Within PBE+D3(BJ), trigonal Sn$_{2}$Ge$_{2}$S$_{7}$Se (P3m1) (under 4 GPa) is found to have a mean atomic volume of 19.4 Å³ per atom.

Experimentally, InSb (F-43m) has a volume of 34.12 Å³/atom (diffraction). Within PET-OMAD-S (machine-learned potential), InSb-I is found to have a mean atomic volume of 34.6 Å³ per atom.